Crystal, Symmetry, Case, Method, Remark, Result, experiment
Lu-Al compound LuAl₂, "Fd3̄m, #227", at the lattice parameters of YAl₂, PBEsol, -, intrinsic resistivity at 300 K 26.9 uOhm cm, -
B2 CoAl, Pm-3m, -, vdW-DF-cx, -, mean density of states in a window of roughly ±0.2 eV centred on EF 0.427 states/eV per atom; average Fermi velocity 3.184 10⁵ m/s; ħω_p (directional average) 4.017 eV; orientationally averaged ρλ figure of merit 17.16 10⁻¹⁶ Ω m², -
ScAuGe (scandium gold germanide), "P6₃mc, #186", ε_biax = -1% in the (0001) plane, PET-OMAD-S (machine-learned potential), -, volume 17.9 Å³ per atom, unstrained ScAuGe (P63mc): volume = 18.34 Å³/atom (diffraction)
Li-Mg compound LiMg, "P6̄m2, #187", -, PBE, doubtful, average Fermi velocity 8.162 10⁵ m/s, -
zincblende aluminum arsenide, "F4̄3m, #216", +1.6% axial strain in the [001] direction, HSE06@PBE, -, calculated smallest direct gap 2.684 eV, "unstrained AlAs (zincblende, F-43m): smallest direct gap = 2.95 eV (300 K)"
alpha-germanium, -, at 6 GPa, MS2, -, calculated bandgap energy 0.62 eV, -
D022 TiAl3, I4/mmm, at 3 GPa, PBEsol, -, mean density of states in a window of roughly ±0.2 eV centred on EF 0.421 states/eV per atom; average Fermi velocity 4.695 10⁵ m/s; ħω_p (directional average) 4.297 eV; Drude plasma frequency for light polarized in the basal plane 4.420 eV; c-axis unscreened plasma energy 4.040 eV; orientationally averaged ρλ figure of merit 14.20 10⁻¹⁶ Ω m², -
rhombohedral BaTiO3, R3m, -, PBEsol, -, lattice parameter a 5.635 Å; c lattice constant 6.923 Å; crystallographic density Dx 6.102 g/cm³; mean nearest-neighbour distance 2.063 Å; minimum first-shell coordination distance d_min of Ba 2.760 Å; longest Ba–neighbour distance in the first coordination sphere 2.888 Å, "a = 5.655, c = 6.955 Å (diffraction); BaTiO3 (P4mm): density = 6.017 g/cm³"
B2 RuAl, Pm-3m, -, revPBE, -, mean density of states in a window of roughly ±0.2 eV centred on EF 0.820 states/eV per atom; average Fermi velocity 5.404 10⁵ m/s; ħω_p (directional average) 7.593 eV; orientationally averaged ρλ figure of merit 5.705 10⁻¹⁶ Ω m², -
K₃P (potassium phosphide), "Fm3̄m, #225", -, SevenNet-l3i5 (machine-learned potential), -, volume 31.9 Å³ per atom, -
MoSb (molybdenum antimonide), "P6̄m2, #187", -, r2SCAN, -, mean density of states in a window of roughly ±0.2 eV centred on EF 0.430 states/eV per atom; average Fermi velocity 5.607 10⁵ m/s; ħω_p (directional average) 4.332 eV; Drude plasma frequency for light polarized in the basal plane 4.168 eV; c-axis unscreened plasma energy 4.644 eV; orientationally averaged ρλ figure of merit 15.41 10⁻¹⁶ Ω m², -
T2-Al₂MgC₂, -, -, PBEsol, -, bulk modulus B 138 GPa, -